- Al3GaO6 (R3, no. 146): DFT-PBE Voigt–Reuss–Hill shear modulus 127.2 GPa, VRH Young's modulus 320.4 GPa, C11 422.1 GPa, C12 153.7 GPa, C13 109.1 GPa
- Ga2S2Te (I41md, no. 109): optB86b-vdW average electron effective mass 0.42 m_0
- rock-salt GeC (Fm-3m): DFT-PBEsol bulk modulus B0 186 GPa
- Pb2Se2SnTe (P3m1, no. 156): DFT-HSE06 calculated Eg (direct) 0.441 eV
- elemental iron (Fm-3m, no. 225): DFT-PBE (remark: doubtful) mean atomic volume 11 A^3/atom; vs expt.: volume 11.58 Å³/atom (diffraction)
- Co2NiRuSi8 (Pmmm, no. 47), (001) in-plane biaxial strain of +1.5%: PET-OMat-S (machine-learned potential) total energy per atom referenced to zero strain 3.359 meV atom⁻¹, mean in-plane stress σ∥ (positive = tensile) 2.478 GPa
- CoFePt2 (P4/mmm, no. 123): DFT-PBEsol unit cell dimension a 3.773 Å, c-axis lattice parameter 3.698 Å, density 15.93 g/cc, mean nearest-neighbour distance 2.642 Å
- SnS2 (Fd-3m): PBE+D3(BJ) Voigt–Reuss–Hill shear modulus 28.07 GPa, VRH Young's modulus 68.94 GPa, C11 67.76 GPa, C12 29.45 GPa, C44 36.27 GPa
- scandium(III) nitride (P63mc, no. 186), same cell size and shape as InN: DFT-r2SCAN (remark: without LO-TO splitting) highest Γ-point phonon frequency 537 cm^-1; vs expt.: ScN (Fm-3m): highest zone-centre phonon 340.7 cm⁻¹ (film, spectroscopic ellipsometry)
- B2 MoW (Pm-3m, no. 221): DFT-PBE electronic DOS in a window of about ±0.2 eV centered on the Fermi energy 0.525 states/eV per atom, average Fermi velocity 6.207 10⁵ m/s, energy relative to the Ama2 phase -91.15 meV atom⁻¹
- GaInNSb (P3m1, no. 156): DFT-PBEsol electronic DOS in a window of about ±0.2 eV centered on the Fermi energy 0.211 states/eV per atom
- Bi5GaIn5Sb (Pmm2, no. 25): revPBE+D3(BJ) calculated band gap Eg 0.0 eV
- Pt3Pd3GeSi2 (Amm2), -1.2% biaxial strain in the (001) plane: revPBE electronic DOS in a window of about ±0.2 eV centered on the Fermi energy 0.199 states/eV per atom
- dicobalt silicide (P63/mmc, no. 194), external pressure of 16 GPa: DFT-PBEsol volumetric strain -5.360 %
- NbS8Sb2Ta, ultrathin sheet: HSE06+D3(BJ)-ATM calculated band gap Eg 0.0 eV
- nickel (Fm-3m, no. 225): DFT-r2SCAN mean atomic volume 11 A^3/atom; vs expt.: volume 10.94 Å³/atom (diffraction)